CuSn3As4 (space group P-43m) by r2SCAN+rVV10 => atomic volume 27 Å³ per atom
ZnAlSbTe (space group R3m) by DFT (r2SCAN) => atomic volume 29 Å³ per atom
SrAlGeH (space group P3m1) by hybrid DFT (HSE06) => atomic volume 19 Å³ per atom
Cs2AgBiI6 (space group I4/m) by r2SCAN+rVV10 => atomic volume 43 Å³ per atom
KLiNb2O6 (space group R3) by DFT (r2SCAN) => atomic volume 13 Å³ per atom
La2GeI2 (space group P-3m1) by r2SCAN+rVV10 => atomic volume 38 Å³ per atom; vs experimental value: volume = 37.29 Å³/atom (diffraction)
P5S (space group Pm) by DFT (r2SCAN) => atomic volume 23 Å³ per atom
Ti4InAlN2 (space group P-3m1) by DFT (r2SCAN) => atomic volume 14 Å³ per atom